Task: estimate the SCAN result for Ge$_2$SbBiTe$_5$ (P3m1).
Answer: electron effective mass 0.10 mₑ

Task: estimate the r2SCAN result for Nb$_2$MnB$_2$ (P4/mbm).
Answer: average DOS within approximately ±0.2 eV of the Fermi level 0.448 states/eV per atom, spin polarisation of the electronic states near the Fermi level 38.34 % and maximum site-projected spin moment 0.977 μB

Q: What does PBE give for monoclinic Ni8 Si3 Tb1 (C2/c)?
A: The cell volume per atom is 12 A^3/atom.

Q: What does MACE-MPA-0 (machine-learned potential) give for Ga$_2$Ge$_2$O$_7$ (Fd$\bar{3}$m)?
A: The formation energy per atom is -1.7 eV/atom.

Q: What does HSEsol give for a 2D form of GeO?
A: The VBM depth below vacuum is 6.3 eV.

Q: What does PET-OMat-S (machine-learned potential) give for PtNiAl (P3m1)?
A: The Voigt–Reuss–Hill shear modulus is 59.46 GPa, the polycrystalline Young's modulus (Hill) is 160.0 GPa, the C$_{11}$ is 243.6 GPa, the C$_{12}$ is 129.5 GPa, the C$_{13}$ is 120.1 GPa and the C$_{33}$ is 334.0 GPa.

Q: What does PBE give for ordered Ga$_{0.5}$Al$_{0.5}$As$_{0.5}$Sb$_{0.5}$ (R3m) ((0001) biaxial strain, ε = -2%)?
A: The cell volume per atom is 26 A^3/atom.

Q: What does WC give for PtPdFe$_2$ (Pmmm)?
A: The average DOS within approximately ±0.2 eV of the Fermi level is 0.680 states/eV per atom, the average Fermi velocity is 4.276 10⁵ m/s, the spin polarisation of the electronic states near the Fermi level is -48.44 % and the maximum site-projected spin moment is 2.982 μB.

Task: estimate the optB88-vdW result for SnPtS4 (C2/m) (-1.5% biaxial strain in the (001) plane).
Answer: electron effective mass 0.41 mₑ

Task: estimate the WC result for fcc Rh.
Answer: average DOS within approximately ±0.2 eV of the Fermi level 1.398 states/eV per atom, average Fermi velocity 5.795 10⁵ m/s, intraband plasma frequency ω$_p$ (isotropic average) 9.838 eV and direction-averaged ρλ 3.301 10⁻¹⁶ Ω m²
In the lab, it shows a plasma energy of 5.19 eV (from infrared Drude fit, optical). In the lab, Rh (Fm-3m) shows a product of resistivity and mean free path of 4.5 10⁻¹⁶ Ω m² (film, by Fuchs' model, Fuchs-Sondheimer fit of resistivity against thickness).

Task: estimate the HSE06 result for BaTiO$_3$ (Amm2).
Answer: calculated direct gap E$_g$,dir 4.415 eV
Experiment gives BaTiO3 (tetragonal, P4mm) a smallest direct gap of 3.05 eV (single crystal, 298 K, from k^2 extrapolation, optical absorption edge).

Task: estimate the HSE06@PBE result for Y$_4$S$_5$O (Cm) (using the La$_4$S$_5$O cell parameters).
Answer: calculated bandgap energy 3.3 eV

Task: estimate the HSE06@PBE result for Tl$_3$AsSe$_3$ (R3m) ((10$\bar{1}$0) biaxial strain, ε = -1%).
Answer: calculated direct gap E$_g$,dir 1.408 eV
When unstrained Tl3AsSe3 (R3m) is measured, the band gap is 1.3 eV.

Q: What does r2SCAN give for Si$_2$GeO$_6$ (C222) ((010) biaxial strain, ε = +2%)?
A: The a-axis length is 5.222 Å, the cell parameter along the b axis is 8.801 Å, the c-axis lattice parameter is 5.771 Å, the volumetric mass density is 2.815 g/cm3, the mean nearest-neighbour (NN) spacing is 1.631 Å and the shortest bond length from Si to its first coordination sphere is 1.617 Å.

Task: estimate the MEAM (force field) result for MnFe2Ni5 (C222) (+3% biaxial strain in the (001) plane, other dimensions held).
Answer: strain energy E$_s$ 23.67 meV/atom and direction-averaged in-plane stress σ$_{ip}$ (positive for tension) 10.27 GPa

Q: What does r2SCAN give for ordered Sn$_{0.25}$Ge$_{0.25}$Si$_{0.5}$O$_2$ (P3)?
A: The a-axis length is 5.228 Å, the c-axis lattice parameter is 9.195 Å, the volumetric mass density is 2.864 g/cm3, the mean nearest-neighbour (NN) spacing is 1.676 Å, the shortest bond length from Sn to its first coordination sphere is 1.909 Å and the longest Sn bond length in the first coordination shell is 1.941 Å.

Task: estimate the r2SCAN+rVV10 result for ordered MoS$_{0.75}$Te$_{1.25}$ (Cm) (-1.2% axial strain in the [010] direction).
Answer: electron effective mass 0.61 mₑ

Q: What does r2SCAN+D3(BJ)-ATM give for wurtzite ZnO (P63mc) (+2% uniaxial strain along [1-100])?
A: The cell volume per atom is 12 A^3/atom.
Experiment gives unstrained ZnO (P63mc) a volume of 11.80 Å³/atom (diffraction).

Task: estimate the PBEsol result for tetragonal perovskite SrRuO$_3$ (I4/mcm) (-2.4% (100) biaxial strain, out-of-plane dimension fixed).
Answer: total magnetic moment per atom 0.3 μB per atom
As measured, unstrained SrRuO3 (orthorhombic) has a saturation moment per atom of 0.28 μB (low temperature).

Q: What does LDA give for ordered Si$_{0.5}$Ge$_{2.5}$N$_4$ (Pm) ((001) biaxial strain, ε = +1%)?
A: The electron effective mass is 0.30 mₑ.

Task: estimate the LDA result for CrPbO$_4$ (Cmmm) ((001) biaxial strain, ε = +0.5%).
Answer: total magnetic moment per atom 0.3 μB per atom

Q: What does mBJ give for Ge$_2$HfSnO$_6$ (P4/m)?
A: The calculated bandgap energy is 2.4 eV.

Q: What does WC give for CsCl-type SiRu?
A: The calculated bandgap energy is 0.0 eV.
In the lab, SiRu (P213) shows a band gap of 0.31 eV (activated resistivity).

Task: estimate the GW (G₀W₀@PBE) result for anatase TiO$_2$ (at p = 4 GPa).
Answer: calculated bandgap energy 3.6 eV
Experiment gives TiO2 (anatase, I41/amd) at ambient pressure a band gap of 3.2 eV.

Q: What does EAM (force field) give for Fe$_2$PtNi$_5$ (Pmmm) (remark: without LO-TO splitting)?
A: The maximum zone-center phonon frequency (no LO-TO splitting) is 304 cm⁻¹.

Task: estimate the PBE result for ZrNb$_2$Co$_2$Pd$_7$ (Pmmn).
Answer: total magnetic moment per atom 0.0 μB per atom

Task: estimate the PET-OMat-S (machine-learned potential) result for PtAl$_7$ (R$\bar{3}$m).
Answer: bulk modulus K 84 GPa

Q: What does GW (G₀W₀@LDA) give for NaCl-type AgI?
A: The calculated direct gap E$_g$,dir is 3.284 eV.
As measured, AgI (wurtzite, P63mc) has a band gap of 2.8 eV (300 K).

Q: What does PBE give for ordered NbS$_{1.5}$Se$_{0.5}$ (P3m1)?
A: The average DOS within approximately ±0.2 eV of the Fermi level is 0.878 states/eV per atom.

Q: What does PBE give for YScInN$_3$ (Cmmm)?
A: The cell volume per atom is 13 A^3/atom.

Q: What does r2SCAN give for Heusler NbRu$_2$Al?
A: The cell volume per atom is 15 A^3/atom.
As measured, NbRu2Al (Fm-3m) has a volume of 14.43 Å³/atom (diffraction).

Q: What does PBE give for TaWRh$_6$ (P4/mmm)?
A: The C$_{33}$ is 441.8 GPa and the C$_{44}$ is 194.3 GPa.